Simulation summary

MS0 gives rhombohedral Re$_{3}$MoS$_{4}$Te$_{4}$ in R3m a calculated band gap of 0.00 eV.
SCAN predicts that cubic Cu$_{3}$PTe$_{4}$ in P-43m has a calculated band gap of 0.00 eV.
PBEsol+DMFT predicts that MgCoIrSn in F-43m (-1.5% biaxial strain in the (110) plane) has a calculated band gap of 0.00 eV.
hybrid DFT (HSE06) predicts that triclinic Ir$_{4}$Al$_{5}$ in P-1 (at the lattice parameters of Ag$_{4}$Al$_{5}$) has a calculated band gap of 0.00 eV.
PBE0-1/3 gives C36H30Te6 in P-1 a calculated band gap of 2.84 eV.
HSE06+D3 predicts that trigonal Ga$_{3}$AlTeSe$_{3}$ in P3m1 (+1.5% (0001) biaxial strain, out-of-plane dimension fixed) has a calculated band gap of 1.12 eV.
hybrid DFT (HSE06) predicts that Ca2Zn3S3Te2 in R3m has a calculated band gap of 1.50 eV.
MS2 gives Ca2HgO2I2 in C2/m (on the lattice of Ca2HgO2Br2) a calculated band gap of 2.65 eV.
TPSSh gives rhombohedral SbRhF$_{6}$ in R-3 a calculated band gap of 2.72 eV.
rev-vdW-DF2 gives triclinic PbTa$_{2}$O$_{2}$F$_{8}$ in P-1 a calculated band gap of 4.60 eV.
HLE16 gives C2H2N2S in Pnma a calculated band gap of 2.44 eV.
DFT (r2SCAN) predicts that tetragonal LaPdAs in I4$_{1}$md has a calculated band gap of 0.00 eV.
DFT (PBEsol) gives trigonal ZrTaGaC in P-3m1 a calculated band gap of 0.00 eV.
HISS+SOC gives niobium gallium carbide MAX phase a calculated band gap of 0.00 eV.
hybrid DFT (HSE06) gives hexagonal BaHgBi in P6$_{3}$/mmc a calculated band gap of 0.00 eV.
HSEsol gives triclinic La$_{4}$Ni$_{3}$PtO$_{10}$ in P-1 a calculated band gap of 2.77 eV.
DFT (r2SCAN) gives tetragonal TaW$_{6}$Ru in P4/mmm a calculated band gap of 0.00 eV.
hybrid DFT (HSE06) predicts that tetragonal Al$_{2}$SSe$_{2}$ in I4$_{1}$md (under uniaxial strain of -3.6% in the [110] direction) has a calculated band gap of 3.60 eV.
rVV10 gives C12H12Br2Cl2AuN2 in P-1, triclinic (+1.2% uniaxial deformation along [100]) a calculated band gap of 0.00 eV.
GW (G0W0@PBE) predicts that zinc-blende magnesium monosulfide has a calculated band gap of 4.97 eV.
LAK gives rhombohedral Al$_{7}$As$_{4}$Sb$_{3}$ in R3 a calculated band gap of 1.87 eV. In experiments on Al7As4Sb3 (alloy, F-43m), the band gap is 1.64 eV (film, photocurrent spectrum).
HISS gives cubic Ba$_{4}$Pt in Pm-3m (+0.75% (001) biaxial strain) a calculated band gap of 0.00 eV.
r2SCAN-L gives orthorhombic TaV$_{2}$C$_{2}$ in Immm (at the lattice parameters of ZrV$_{2}$C$_{2}$) a calculated band gap of 0.00 eV.
TPSS predicts that tetragonal SrLaAlO$_{4}$ (lanthanum strontium aluminate) in I4mm has a calculated band gap of 3.15 eV.